DFT results

Compound, Symmetry, Case, Method, Remark, Calculated minimum direct band gap [eV], observed
Mo3WTe8, Pmm2, (010)-plane biaxial strain: -1.6%, rev-vdW-DF2, -, 0.730, -
AlSc5N6, C2/m, -, PBE, -, 0.731, -
InYTeSe, R3m, -, PBEsol, doubtful: the gap is so narrow that the bands may be crossed or inverted, 0.987, -
GaScCu2O4, P-3m1, -, r²SCAN, -, 2.013, -
Pt2CsSe3, R-3m, P = 6 GPa, rSCAN, -, 0.960, -
rutile NiF2, P42/mnm, -, PBEsol+U, -, 4.499, band gap 9.0 eV
AlY3O6, Cm, -, mBJ, -, 5.361, -
ZnCdMg2O4, P3m1, (11-20)-plane biaxial strain: +1%, SCAN, -, 1.324, -
In2Sc3YN6, Cm, uniaxially strained by -1.5% along [100], PBE, -, 1.027, -
cubic TaBiBa2O6, Fm-3m, (001)-plane biaxial strain: +0.8%, HSE06, -, 3.790, "TaBiBa2O6 (R-3): band gap 3.2 eV (film, 40 nm, optical absorption)"
BaSrHf2O6, P4/mmm, -, r²SCAN, -, 4.515, -
GeBiSbS4, R3m, -, HSE06, -, 0.376, -
NbKO3, Amm2, (100)-plane biaxial strain: +1%, revPBE, -, 3.020, -
HfAl2SnO6, R3, -, PBEsol, -, 2.962, -
Zr2ScNaO6, P4/mmm, -, PBE, -, 2.017, -
orthorhombic FeS2, -, uniaxially strained by -1.6% along [001], PBE, -, 1.312, -